First-principles data

We ran DFT-r2SCAN on MnNiSi (manganese nickel silicide) [Pnma] and found that its bulk modulus B_0 is 157 GPa.
When Cs2SiS3 [C2/m] is calculated with r²SCAN+rVV10, the bulk modulus B_0 is 19 GPa.
We ran DFT-r2SCAN on Ba2TbWO6 (barium terbium tungsten oxide) [Fm-3m] and found that its bulk modulus B_0 is 153 GPa.
We ran DFT (LDA) on AuGeTe [Pmn21] and found that its bulk modulus B_0 is 43 GPa.
When B2 YbCd is calculated with DFT-r2SCAN, the bulk modulus B_0 is 44 GPa.
Experimentally, SrGeO3 (Pm-3m) has a bulk modulus of 203 GPa (powder, synchrotron X-ray diffraction at 22-55 GPa). When strontium metagermanate [P-1] is calculated with DFT-r2SCAN, the bulk modulus B_0 is 80 GPa.
When LaBiS3 (lanthanum bismuth sulfide) [P21/m] is calculated with r²SCAN+rVV10, the bulk modulus B_0 is 65 GPa.
We ran DFT-r2SCAN on La3Ni2Si3 [Cmcm] and found that its bulk modulus B_0 is 65 GPa.
When intermetallic Sc4MgIn3 [Pmma] is calculated with r²SCAN+rVV10, the bulk modulus B_0 is 70 GPa.
We ran DFT-r2SCAN on Li3Pd4Sb (lithium palladium antimonide) [I4/mmm] and found that its bulk modulus B_0 is 99 GPa.
When BaC6 (barium carbide) [P63/mmc] is calculated with DFT-r2SCAN, the bulk modulus B_0 is 147 GPa.
When Fe3CoB4 (iron cobalt boride) [Pm] is calculated with DFT-r2SCAN, the bulk modulus B_0 is 237 GPa.
We ran r²SCAN+rVV10 on HfRhZn [Pnma] and found that its bulk modulus B_0 is 163 GPa.
We ran r²SCAN+rVV10 on intermetallic ZrCu4In [F-43m] and found that its bulk modulus B_0 is 146 GPa.
When TlPb3Se4 (thallium lead selenide) [Pm-3m] is calculated with r²SCAN+rVV10, the bulk modulus B_0 is 53 GPa.
In the lab, CaV2O6 (C2/m) shows a bulk modulus of 49.1 GPa (powder, high-pressure synchrotron X-ray diffraction). When calcium metavanadate [C2/m] is calculated with r²SCAN+rVV10, the bulk modulus B_0 is 37 GPa.
When intermetallic Fe7Al3 [C2/m] is calculated with r²SCAN+rVV10, the bulk modulus B_0 is 154 GPa.
We ran DFT-PBEsol on intermetallic NdCu4Hg [F-43m] and found that its bulk modulus B_0 is 117 GPa.
When calcium magnesium nitride [P-3m1] is calculated with DFT-r2SCAN, the bulk modulus B_0 is 111 GPa.
When intermetallic NaAg2Zn3 [P6/mmm] is calculated with DFT-r2SCAN, the bulk modulus B_0 is 67 GPa.
When GeSi7 [I-43m] is calculated with DFT-r2SCAN, the bulk modulus B_0 is 94 GPa.
In the lab, Ti2O3 (R-3c) shows a bulk modulus of 206 GPa (powder, synchrotron X-ray diffraction in a diamond anvil cell). When Ti2O3 [C2/c] is calculated with r²SCAN+U, the bulk modulus B_0 is 181 GPa.
We ran DFT-r2SCAN on Ti3GeN [Cmcm] and found that its bulk modulus B_0 is 180 GPa.
When Mo4FeB3 (molybdenum iron boride) [I4/mcm] is calculated with DFT-r2SCAN, the bulk modulus B_0 is 297 GPa.